Computed values

Compound	Space group	System	lab value	Functional	Remark	Result
Ga4AlP2As3	R3m	(0001) in-plane biaxial strain of -1.5%	-	DFT (r2SCAN)	-	calculated E_gap 1.48 eV
Na2InGaS4	I-4	same cell size and shape as Na2InGaSe4	-	DFT (PBEsol)	-	total (electronic + ionic) dielectric constant 11.3
PbGe5SiC	Pmm2	-	-	hybrid DFT (HSE06)	-	volume per atom 21.0 Å^3/atom
LiCa4B3N6	Im-3m	-	volume = 12.86 Å³/atom (diffraction)	BEEF-vdW	-	volume per atom 13.1 Å^3/atom
CaMgNb2B8	Immm	-	-	PET-OMat-S (machine-learned potential)	-	lowest Γ-point phonon frequency excluding acoustic modes (imaginary reported as negative) 182.4 cm-1
As4S3O	P1	(001) in-plane biaxial strain of -3%	-	PET-OMAD-S+D3(BJ) (machine-learned potential)	-	strain-induced change in total energy 10.09 meV atom⁻¹; average in-plane stress (tensile positive) -2.904 GPa
InAl2NAs2	I-4m2	(001) in-plane biaxial strain of +3%	-	DFT (r2SCAN)	-	strain-induced change in total energy 14.80 meV atom⁻¹; average in-plane stress (tensile positive) 4.112 GPa
InTaO4	Cmmm	-1% uniaxial deformation along [100]	-	hybrid DFT (HSE06)	-	calculated smallest direct gap 4.132 eV
Zn4TeSeCl4	C2/m	-	-	HSE06+D3(BJ)	doubtful: it relaxed to a cell whose proportions differ from the given one's by over 8%	ΔE_mix vs. P-3m1 Zn2SeCl2 and P-3m1 Zn2TeCl2 12.87 meV atom⁻¹
Ag2TeI6	R-3	-	-	HSE06+D3	without LO-TO splitting	highest phonon wavenumber at q = 0 (without LO–TO splitting) 158 cm-1
Ti2TaNbC4	Pmm2	-	-	DFT (PBEsol)	-	volume per atom 10.5 Å^3/atom
RbBrF6	R-3m	-	-	DFT (PBEsol)	-	total (electronic + ionic) dielectric constant 7.8
Ti3ZnN2	P6_3/mmc	-	-	DFT (PBEsol)	without LO-TO splitting	highest phonon wavenumber at q = 0 (without LO–TO splitting) 611 cm-1
zinc-blende CdTe	F-43m	-	band gap = 1.49 eV (300 K)	r²SCAN+SOC	-	calculated E_gap 0.89 eV
NbAu3	P4/mmm	-	-	DFT (PBEsol)	-	calculated E_gap 0.00 eV
Ba2MgS2I2	I4/mmm	-	-	LAK	-	conduction-band effective mass 0.50 mₑ